DFT results

Formula  Space group  Method  Result  measured
MgAs₂  No. 98  DFT-HSE06  calculated min. direct gap 1.49 eV; calculated band gap with SOC 1.47 eV  -
C14H34N4O4  P-1  DFT-HSE06  calculated min. direct gap 7.16 eV; calculated band gap with SOC 7.12 eV  -
Rb₃LaBi₂S₆  No. 12  DFT-HSE06  calculated min. direct gap 2.93 eV; calculated band gap with SOC 2.31 eV; calculated lowest direct bandgap including spin-orbit interaction 2.31 eV  -
C₁₈H₃₀CdN₄O₆S₂  No. 2  DFT-HSE06  calculated min. direct gap 3.93 eV; calculated band gap with SOC 3.91 eV  -
Tl₂HgUCl₆  No. 1  DFT-HSE06  calculated min. direct gap 2.97 eV  -
C₁₃H₁₆N₂O₆  No. 2  r²SCAN+rVV10  calculated min. direct gap 3.41 eV  -
Cs4CaMg3F12  R-3m  DFT-HSE06  calculated min. direct gap 9.22 eV; calculated band gap with SOC 9.18 eV  -
BiInF4  I41/amd  DFT-HSE06  calculated min. direct gap 3.06 eV; calculated band gap with SOC 2.27 eV; calculated lowest direct bandgap including spin-orbit interaction 2.45 eV  -
nickel(II) molybdate  No. 63  DFT-HSE06  calculated min. direct gap 4.76 eV  NiMoO4 (C2/m): smallest direct gap = 2.99 eV (single crystal, 295 K, optical absorption)
dipotassium sulfite  No. 164  DFT-HSE06  calculated min. direct gap 6.56 eV; calculated band gap with SOC 6.38 eV  -
BiCd₂InO₆  No. 146  DFT-HSE06  calculated min. direct gap 1.64 eV; calculated band gap with SOC 1.64 eV; calculated lowest direct bandgap including spin-orbit interaction 1.64 eV  -
Na₂CdSnSe₂S₂  No. 5  DFT-HSE06  calculated min. direct gap 2.46 eV; calculated band gap with SOC 2.38 eV; calculated lowest direct bandgap including spin-orbit interaction 2.39 eV  -
Rb₄Tl₂S₅  No. 2  r²SCAN+rVV10  calculated min. direct gap 1.75 eV; calculated band gap with SOC 1.76 eV  -
Rb₃PbCe₂S₆  No. 12  DFT-HSE06  calculated min. direct gap 0.27 eV  -
RbPTeO₅  No. 2  DFT-HSE06  calculated min. direct gap 5.41 eV; calculated band gap with SOC 5.26 eV; calculated lowest direct bandgap including spin-orbit interaction 5.35 eV  -
RbAcTa₂O₇  No. 123  DFT-HSE06  calculated min. direct gap 4.16 eV; calculated band gap with SOC 3.84 eV; calculated lowest direct bandgap including spin-orbit interaction 3.99 eV  -
GaCrGeO₆  No. 102  DFT-HSE06  calculated min. direct gap 1.15 eV  -
Na₆HfF₁₂  No. 2  DFT-HSE06  calculated min. direct gap 2.10 eV; calculated band gap with SOC 2.10 eV  -
AuPu(PO₄)₂  No. 12  DFT-HSE06  calculated min. direct gap 1.24 eV  -
BaGaAlO₄  No. 5  DFT-r2SCAN  calculated min. direct gap 4.30 eV  -
NH3BH3  Pmn21  DFT-HSE06  calculated min. direct gap 7.65 eV; calculated band gap with SOC 7.43 eV  -
Ca₃Fe₆Sn₂O₁₆  No. 6  DFT-HSE06  calculated min. direct gap 2.50 eV; calculated band gap with SOC 2.50 eV  -
CeSCl  No. 61  DFT-HSE06  calculated min. direct gap 3.10 eV  -
Tl₂Ba₄O₆(CO₃)  No. 8  DFT-HSE06  calculated min. direct gap 3.36 eV; calculated band gap with SOC 2.71 eV; calculated lowest direct bandgap including spin-orbit interaction 3.37 eV  -